DFT results

r2SCAN meta-GGA predicts that Hf5MnRu4 [P4/mmm] (remark: the magnetic order is undecided) has a largest atomic moment of 0.22 μB, a magnetisation of 0.01 T, a size of the spin polarisation at Fermi level of 32 % and a lead of parallel spins over the best other order of -1 meV per magnetic atom. r2SCAN+U+rVV10 gives Mo$_{3}$CuY$_{4}$Ba$_{8}$O$_{24}$ [I4/m, #87] a largest atomic moment of 0.71 μB, a magnetisation of 0.00 T and a lead of parallel spins over the best other order of -8 meV per magnetic atom. r2SCAN meta-GGA predicts that Fe$_{2}$SrSi$_{2}$ [I4/mmm, #139] has a largest atomic moment of 2.46 μB, a magnetisation of 0.00 T, a size of the spin polarisation at Fermi level of 0.00 % and a lead of parallel spins over the best other order of -45 meV per magnetic atom. Experiment gives AlFe (Pm-3m) an ordered moment of 0 μB (for Fe). r2SCAN meta-GGA predicts that AlFe [P4/mmm, #123] has a largest atomic moment of 2.26 μB, a magnetisation of 0.00 T, a size of the spin polarisation at Fermi level of 0.00 % and a lead of parallel spins over the best other order of -176 meV per magnetic atom.